First-principles data

Experimentally, unstrained InSe (gamma (layered), R3m) has a highest zone-centre phonon of 227 cm⁻¹ (Raman). We ran rev-vdW-DF2 on γ-indium monoselenide ((0001)-plane biaxial strain: +1.2%) (remark: without LO-TO splitting) and found that its ω_max(Γ) is 212 cm^-1. We ran DFT-r2SCAN on CsCuS (Cmcm, orthorhombic) (+2.4% strain along [010], no Poisson relaxation) (remark: without LO-TO splitting) and found that its ω_max(Γ) is 416 cm^-1. When NbPt₃ (Pm3̄m, cubic) ((001)-plane biaxial strain: +0.5%) is calculated with DFT-r2SCAN (remark: without LO-TO splitting), the ω_max(Γ) is 164 cm^-1. When Mo₃Ni₂ (C2/m, monoclinic) is calculated with DFT-r2SCAN (remark: without LO-TO splitting), the ω_max(Γ) is 274 cm^-1. When AlS₂Sb₃Se₄ (Cm, monoclinic) is calculated with DFT-PBEsol (remark: without LO-TO splitting), the ω_max(Γ) is 451 cm^-1. We ran r²SCAN+D3(BJ) on AlCl₂GaO₂ (Pmm2, orthorhombic) (remark: without LO-TO splitting) and found that its ω_max(Γ) is 782 cm^-1. When Ca₂F₆Mg (I4/mmm, tetragonal) is calculated with PET-MAD-S 1.6 (machine-learned potential) (remark: without LO-TO splitting), the ω_max(Γ) is 651 cm^-1. We ran DFT-r2SCAN on AlCuHg₂Te₄ (I4̄, tetragonal) (remark: without LO-TO splitting) and found that its ω_max(Γ) is 308 cm^-1.